First-principles data

Formula, Space group, Case, Theory, Remark, Result, measured
RhCo2Al4, R-3m, "neutral Rh vacancy, 28-atom cell, from the pure elements", PET-OMat-S (machine-learned potential), -, energy of formation 2.38 eV, -
Fe2LaSi, -, "film with its surfaces parallel to the (11-20) planes, thickness ≈ 8 Å, indices referred to the ordered cell", HSE06, -, density of states within about 0.2 eV of the Fermi energy 0.426 states/eV per atom; spin polarization near the Fermi level -45.09 %; highest spin magnetic moment among all atomic sites 2.777 μB, -
PdPt6Mo, P4/mmm, "neutral vacancy on the molybdenum sublattice (V_{Mo}), periodic cell with 32 atoms", r²SCAN+SOC, -, density of states within about 0.4 eV of the Fermi energy 1.016 states/eV per atom, -
GaNi2Hf, Fm-3m, -, r²SCAN, -, lattice parameter a 6.015 Å; mass density 11.16 g/cm3; average nearest-neighbor distance 2.604 Å; min. internuclear distance 2.604 Å, a = 6.045 Å (diffraction)
Y8SiAs4S3, R-3m, "neutral arsenic-on-sulfur antisite (As_{S}), relative to the pure elements, supercell of 32 atoms", PET-OMAD-S (machine-learned potential), -, energy of formation 1.31 eV, -
GaSc2Y2N5, R-3m, "neutral vacancy on the nitrogen sublattice (V_{N}) (next to 6 Y), relative to the pure elements, supercell of 30 atoms", PBEsol, -, energy of formation 3.74 eV, -
OsCs2O2Cl4(100) surface, I4/mmm, 3.6 Å thin film, MACE-MPA-0 (machine-learned potential), -, surface energy σ 0.18 J m⁻², -
Co2AlSi, P21, -, r²SCAN+rVV10, doubtful: it includes the strain energy of another functional's geometry, ΔE_mix vs. P213 CoSi and P213 CoAl -75.26 meV atom⁻¹, -
FeSi2 (iron disilicide), P4/mmm, "substitutional cadmium impurity at the iron site (Cd_{Fe}), on 1 of 8 sublattice sites", PBEsol+DMFT, -, largest screened d-shell local moment in the paramagnetic phase 0.378 μB; largest instantaneous d-shell magnetic moment 1.626 μB, -
TaTi2Si6, C222, "substitutional niobium impurity at the tantalum site (Nb_{Ta}), on 1 of 4 sublattice sites", SevenNet-l3i5 (machine-learned potential), -, ΔE_sub -0.26 eV, -
V2NbC2, R-3m, -, HSE06, -, density of states within about 0.2 eV of the Fermi energy 0.363 states/eV per atom, -
BiZr2As, P6_3/mmc, "substitutional lead impurity at the bismuth site (Pb_{Bi}), on 1 of 8 sublattice sites", r²SCAN, -, lattice parameter a 3.958 Å; c-axis length 13.63 Å; mean distance between the dopant and its 6 nearest neighbours 3.019 Å; lattice volume change on a per-atom basis -0.105 %, -
NiAg2Al5, R3m, "(11-20) surface, 4.3 Å film", PBEsol, "doubtful: the cells may differ in a second way, such as a distortion that only some of them made, so their differences needn't come from the stated change", density of states within about 0.2 eV of the Fermi energy 0.499 states/eV per atom, -
AuAgBa2As2, P-6m2, "neutral vacancy on the gold sublattice (V_{Au}), periodic cell with 24 atoms", revTPSS, -, density of states within about 0.4 eV of the Fermi energy 0.196 states/eV per atom, -
Ba3Si2As4(001) surface, C2/c, 6.5 Å thin film, PBEsol, doubtful: this method may have relaxed the cell to another structure than the given one, electron affinity χ 3.16 eV, -
NiWO4 (nickel tungstate), P2_1/c, "(010) surface plane, 9.3 Å thin film", HSE06, -, VBM depth below vacuum 8.57 eV, -
Sn3Nb2S6Se4, Cm, "nanosheet, 2 layers thick", HSE06+D3(BJ), -, calculated band-gap energy 0.41 eV, -
Al3Ga4Ag, C2/m, -, optB88-vdW, doubtful: it includes the strain energy of another functional's geometry, formation enthalpy 0.05 eV/atom, -
Hg2Yb, P6/mmm, -, PET-OMat-S (machine-learned potential), -, Hill-averaged shear modulus G_H 21.06 GPa; Young's modulus (Voigt–Reuss–Hill average) 57.14 GPa; elastic modulus C11 119.8 GPa; elastic modulus C12 60.59 GPa; elastic modulus C13 44.07 GPa; elastic modulus C33 79.66 GPa, -
ordered Cs1.5Li1.5As, R-3m, "neutral vacancy on the lithium sublattice (V_{Li}), periodic cell with 32 atoms", PBEsol+D3(BJ), -, calculated largest E_g near the Fermi energy 0.550 eV; calculated energy separation between the highest filled and lowest empty states 0.204 eV, -
Co5RuWNb, Pmm2, "neutral tungsten-on-ruthenium antisite (W_{Ru}), periodic cell with 32 atoms", TM, -, density of states within about 0.4 eV of the Fermi energy 0.842 states/eV per atom, -
PdCuLaSb2, P4/nmm, -, r²SCAN+D3(BJ), -, density of states within about 0.4 eV of the Fermi energy 0.394 states/eV per atom, -
Pd2PtY3Mg3, P31m, "neutral vacancy on the yttrium sublattice (V_{Y}), relative to the pure elements, supercell of 54 atoms", r²SCAN, -, energy of formation 2.66 eV, -
BaCaCu2Si2, P-3m1, "(11-20) surface, 4.1 Å film", HSE06, doubtful, work function φ 3.04 eV, -